Calculated properties

Ba2PtAgN in P4/mmm, #123 was studied in PBEsol, where its lowest zone-center optical phonon frequency (negative if imaginary) equals 33.78 cm^-1.

RbNa2P in Pmmn, #59 (using the CsNa2P cell parameters) was studied in PET-OMAD-S (machine-learned potential) (remark: without LO-TO splitting), where its highest phonon wavenumber at q = 0 (without LO–TO splitting) equals 217 cm^-1.

α-strontium metasilicate was studied in rigid-ion Morse (force field), where its V/N equals 15.4 A^3/atom. Experiment gives it a volume of 14.87 Å³/atom (293 K, diffraction).

Within LDA (VWN), Ta3W2Mo in P4/mmm, #123 is found to have an average DOS within approximately ±0.2 eV of the Fermi level of 0.715 states/eV per atom.

CaPtAs2O8 in C2/m, #12 was studied in r2SCAN, where its V/N equals 13.0 A^3/atom.

Within r2SCAN, magnesium aluminium oxide spinel (under biaxial strain of -1% in the (110) plane) is found to have an E_strained − E_unstrained of 2.712 meV atom⁻¹ and an average of the two in-plane principal stresses (tension taken as positive) of -4.324 GPa.

Within PBEsol+D3(BJ), arsenious sulfide in Pnma, #62 (remark: doubtful: it includes the strain energy of another functional's geometry) is found to have an enthalpy of formation of -0.19 eV atom⁻¹. Experimentally, As2S3 (orpiment, P21/c) has a formation enthalpy of -88.7 kJ/mol (single crystal, 298 K).

Na2AgAsS4 in I-4, #82 was studied in PBEsol (remark: without LO-TO splitting), where its highest phonon wavenumber at q = 0 (without LO–TO splitting) equals 389 cm^-1.

Within r²SCAN+D3(BJ), HgSbP in Cm, #8 (+0.8% strain applied along the [010] axis) (remark: without LO-TO splitting) is found to have a highest phonon wavenumber at q = 0 (without LO–TO splitting) of 352 cm^-1.

Within r2SCAN, Ag3TiF7 in R3m, #160 (-2% strain applied along the [11-20] axis) is found to have a lowest zone-center optical phonon frequency (negative if imaginary) of 62.76 cm^-1, an average high-frequency dielectric constant of 3.454 and a long-wavelength refractive index n∞ averaged over polarisation directions of 1.859.

Sc2ZrN2 in Immm, #71 was studied in r2SCAN, where its average DOS within approximately ±0.4 eV of the Fermi level equals 0.463 states/eV per atom.

Fe3PtB2 in Fmm2, #42 (using the Fe3NiB2 cell parameters) was studied in HSE06, where its computed electronic band gap equals 0.00 eV.

Within SevenNet-0 (machine-learned potential), Cd3Zn3S5Te in P3m1, #156 is found to have an enthalpy of formation of -0.63 eV atom⁻¹.

Within r2SCAN, Pb6Se5Te in C2/m is found to have a lattice parameter along the a axis of 7.639 Å, a length of lattice vector b of 13.25 Å, a lattice constant c of 7.643 Å, a theoretical density of 8.047 g/cm³, a ⟨dNN⟩ of 3.079 Å and a conventional unit-cell parameter β of 109.5 degrees.

AgAuCdGeTe4 in I-4 was studied in r2SCAN, where its enthalpy of formation equals -0.18 eV atom⁻¹.

Within HSE06, Mg2ZnPb3Se3Te3 in Cm, #8 (using the Mg2ZnCd3Se3Te3 cell parameters) is found to have a lowest zone-center optical phonon frequency (negative if imaginary) of 30.00 cm^-1.